First-principles data

DD-RSH-CAM predicts that hexagonal tungsten(VI) oxide (P6/mmm) (+2% biaxial strain in the (11-20) plane) has a calculated bandgap energy of 1.80 eV. Experimentally, WO3 (hexagonal, P6/mmm) has an optical gap of 3.17 eV (nanostructure, hydrothermal nanosheet film grown with 20% ethanol, UV-Vis Tauc plot).
PET-MAD-S 1.6 (machine-learned potential) predicts that AgAl (Cmcm) has a mean atomic volume of 16.7 Å^3/atom. As measured, AgAl (R-3m) has a volume of 17.18 Å³/atom (diffraction).
LAK predicts that Ag2GeSTe2 (Cmc2_1) (+1.6% uniaxial strain along [100]) has a mean atomic volume of 30.2 Å^3/atom.
rev-vdW-DF2 predicts that CCl2F3I (Cmce) (+2.4% uniaxial strain along [001]) has a direction-averaged hole mass mh (harmonic mean) of 1.420 m_e.
revTPSS predicts that In3GaTe4 (Pmmm) has a mean density of states in a window of roughly ±0.2 eV centred on EF of 0.446 states/eV per atom.
mBEEF predicts that MoCu3Co2 (P-6m2) has a mean density of states in a window of roughly ±0.2 eV centred on EF of 0.592 states/eV per atom, a spin polarisation near the Fermi level of -26.51 % and a largest local magnetic moment (spin contribution) of 1.956 Bohr magnetons.
HSE06 gives Ti2CoNiSi2 (R3m) (remark: doubtful: the average over energy may be far from the value at the Fermi level itself, and can even change the other way) a mean density of states in a window of roughly ±0.2 eV centred on EF of 0.504 states/eV per atom.
HSE06+BSE gives C2H8FN4O4P (Cc) (-1.5% uniaxial strain along [001], other dimensions held) an Eb^exc of the direct-exciton ground state of 2.968 eV, a lowest bright exciton energy of 4.822 eV and a BSE refractive index at 589 nm of 1.702.
LDA predicts that LuFeSi (Cmcm) (remark: doubtful: it includes the strain energy of another functional's geometry) has a formation energy from the elements of -0.66 eV atom⁻¹.
r2SCAN predicts that Ca4Ag3Ge (R-3m) (at 4.5 GPa) has a mean atomic volume of 22.6 Å^3/atom.
optB86b-vdW predicts that Sr2IrPt (R3m) (on the lattice of Sr2IrNi) has a calculated bandgap energy of 0.00 eV.
HSE06+D3 predicts that Mg3Sn2ZnO6 (P4mm) (at 1.5 GPa) has a relative volume change of -6.490 %.
HSE06 gives LuNi4Ga2Al (R-3m) (+0.5% biaxial strain in the (10-10) plane) a calculated bandgap energy of 0.00 eV.
SOGGA11 predicts that MgZrS2 (P6_3/mmc) (on the lattice of MgZrSe2) has a calculated bandgap energy of 0.16 eV.
PET-MAD-S 1.6 (machine-learned potential) gives YNbCN (P-6m2) a bulk modulus B0 of 199 GPa.
CHGNet 0.3.0 (machine-learned potential) gives Ti2W10Al3Cu (Fmm2) (+3% biaxial strain in the (001) plane) a strain energy of 34.47 meV/atom and an average in-plane normal stress (+ tensile, − compressive) of 11.12 GPa.
r2SCAN predicts that FeVO4 (C2/m) (remark: not the ground state) has a largest local magnetic moment (spin contribution) of 3.987 Bohr magnetons. Measurements on FeVO4 (P-1) find an ordered moment of 4.51 μB (for Fe, the largest of three sites, along the ellipse's major axis, at 2 K, by neutron diffraction).
r2SCAN gives Li2MnSnS4 (Pc) a calculated bandgap energy of 1.85 eV.
evGW0@r²SCAN predicts that Ba2PH (P4/nmm) (on the lattice of Ba2AsH) has a calculated direct band gap of 1.579 eV.
MACE-MPA-0 (machine-learned potential) gives CaLaSn4 (F-43m) (remark: without LO-TO splitting) a top zone-centre optical mode of 134 1/cm.
PBEsol gives Mg8Pt4Pd2ZnCu (P2/m) a mean density of states in a window of roughly ±0.4 eV centred on EF of 0.344 states/eV per atom.
HSEsol gives TiAl3N4 (Pm-3m) (on the lattice of Al3InN4) a total magnetic moment per atom of 0.10 μ_B/atom.
r2SCAN gives L12 YPd3 (Pm-3m) (on the lattice of NpPd3) a mean density of states in a window of roughly ±0.4 eV centred on EF of 0.489 states/eV per atom.
HSE06 predicts that ScRhIn5 (P4/mmm) (+1% uniaxial strain along [100]) has a calculated bandgap energy of 0.00 eV.
optB88-vdW gives Li2V2Se3S (P3m1) a me* of 1.02 m_e.
r²SCAN+rVV10 gives MoTiSSe3 (Pm) (on the lattice of HfTiSSe3) an average distance from each atom to its closest neighbor of 2.515 Å and an avg. NN distance at the Mo site (6 neighbors) of 2.575 Å.
LDA gives CaPbTl2Se2I2 (R3m) a calculated bandgap energy of 1.06 eV.
rVV10 predicts that C7H13Cl2N (P2_12_12_1) (at 0.5 GPa) (remark: doubtful: the cell isn't fully relaxed) has a wavenumber of the lowest-lying optical phonon at the Brillouin zone centre (negative if imaginary) of 33.59 1/cm.
r2SCAN predicts that strontium metaniobate (Pmma) has a ρ_calc of 5.021 g cm⁻³, an average distance from each atom to its closest neighbor of 2.034 Å, a length of lattice vector a of 10.44 Å, a b of 3.869 Å, a cell parameter along the c axis of 6.050 Å and an avg. NN distance at the Sr site (6 neighbors) of 2.716 Å. Experiment gives SrNb2O6 (monoclinic, P21/c) a density of 5.11 g/cm³ (298 K).
r2SCAN gives MgPb3SnTe5 (R3m) (R3m order with 29% unlike pairs) a length of lattice vector a of 4.511 Å, a cell parameter along the c axis of 55.59 Å, a ρ_calc of 7.133 g cm⁻³ and an average distance from each atom to its closest neighbor of 3.164 Å.
PBEsol gives FePt4Zn (P4/mmm) a mean density of states in a window of roughly ±0.2 eV centred on EF of 0.604 states/eV per atom, a spin polarisation near the Fermi level of -16.19 % and a largest local magnetic moment (spin contribution) of 2.976 Bohr magnetons.
rVV10 predicts that NiCO5 (P1) (spins up-down-up-down) has a total magnetic moment per atom of 0.00 μ_B/atom.